Computed values

Within DFT-PBEsol, CaAgNiP2 in I-4m2 is found to have an energy of formation of -0.59 eV per atom.

Within DFT-PBEsol, Hf2CO in R-3m is found to have a density of states within about 0.2 eV of the Fermi level of 0.261 states/eV per atom and a mean Fermi velocity of 7.283 10⁵ m/s.

Within DFT-PBE, LaFePtSn2 in I-4m2 is found to have a density of 9.091 g/cm³, a mean distance to the nearest neighbour of 2.814 Å, a lattice constant a of 4.603 Å, a lattice constant c of 10.82 Å and a mean distance from the Sn site to its 5 nearest neighbours of 2.676 Å.

Within DFT-PBEsol, InSb in F-43m (in the GaSb lattice) is found to have a shear modulus (Hill average) of 16.76 GPa, a Young's modulus (Hill average) of 47.60 GPa, an elastic constant C11 of 112.8 GPa, an elastic constant C12 of 92.90 GPa and an elastic constant C44 of 23.74 GPa. Experimentally, unstrained InSb (zincblende, F-43m) has a shear modulus of 24.2 GPa (isotropic polycrystal average) and a Young's modulus of 61.9 GPa (isotropic polycrystal average).

ZrNi4In in F-43m was studied in DFT-PBEsol, where its density of states within about 0.2 eV of the Fermi level equals 0.855 states/eV per atom.

PdCuNiSn in F-43m (under an applied pressure of 5 GPa) was studied in vdW-DF, where its density of states within about 0.2 eV of the Fermi level equals 0.555 states/eV per atom and its mean Fermi velocity equals 6.395 10⁵ m/s.

NbWGeSi3 in Amm2 (+3.6% biaxial strain in the (100) plane) was studied in rSCAN, where its calculated band gap equals 0.00 eV.

Within optB88-vdW, ScCdInC2 in P-4m2 is found to have a volume of 17.7 Å³ per atom.

Within DFT-r2SCAN, InSn3 in Fm-3m (+1.6% [111] uniaxial strain) is found to have a density of states within about 0.2 eV of the Fermi level of 0.570 states/eV per atom, an energy relative to the unstrained cell of 0.021 meV/atom and a uniaxial stress, positive in tension of -0.503 GPa.

Sr2ScNbO6 in Amm2 (+3% biaxial strain parallel to (010), zero out-of-plane strain) was studied in DFT-PBEsol, where its mean in-plane stress, positive in tension equals 7.966 GPa.

cubic SrNbO3 (-0.5% equibiaxial strain in (001)) was studied in WC, where its volume equals 13.0 Å³ per atom. In experiments on unstrained SrNbO3 (Pnma), the volume is 13.07 Å³/atom (diffraction).

Al3P2As in P3m1 (-0.75% [0001] uniaxial strain) was studied in PBE0, where its calculated band gap equals 2.79 eV.

Within PET-OMat-S+D3(BJ) (machine-learned potential), t-Se (-0.8% equibiaxial strain in (10-10)) is found to have an energy relative to the unstrained cell of 0.378 meV/atom and a mean in-plane stress, positive in tension of -0.336 GPa.

RbNaTa2O6 in P4/mmm (in the KNaTa2O6 lattice) was studied in SevenNet-l3i5+D3(BJ) (machine-learned potential), where its elastic constant C44 equals 71.13 GPa, its Poisson's ratio (Hill average) equals 0.274, its longitudinal speed of sound in a polycrystal equals 6.847 km/s, its transverse speed of sound in a polycrystal equals 3.819 km/s and its elastic Debye temperature equals 543.0 K.

Cr3SnO8 in Pmmm was studied in DFT-PBE, where its net moment equals 0.50 μB per atom.

Within DFT-r2SCAN, a sheet of InGaSSe (-0.5% biaxial strain in its plane) is found to have an ionization potential of 6.24 eV.